formula; space group; case; measured; functional; result
BaMgBiF; P4/nmm; +2% biaxial strain in the (001) plane; unstrained BaMgBiF (LaOAgS-type (1111) tetragonal, P4/nmm): band gap = 0.9 eV (powder, diffuse reflectance); PBE0; calculated Eg 2.21 eV
Li2AcBS4; I-42m; -; -; PBEsol; "relative permittivity εr (electronic contribution, averaged over directions) 5.951; zero-frequency electronic refractive index (directional average) 2.439; extraordinary minus ordinary refractive index 0.051"